Computed values

Compound, Symmetry, Case, Theory, V/N [Å³/atom], measured
AsBaPSn2, "P4mm, tetragonal", -, DFT (r2SCAN), 34, -
As2Ca2OSr2, "Cmm2, orthorhombic", +1% biaxial strain parallel to (100), DFT (r2SCAN), 26, -
Co2NiSi2Ti, "Pmc2_1, orthorhombic", +1.5% strain applied along the [100] axis, PET-OMat-S (machine-learned potential), 12, -
hcp palladium, "P6_3/mmc, hexagonal", -, SevenNet-0 (machine-learned potential), 15, Pd (Fm-3m): volume = 14.75 Å³/atom (diffraction)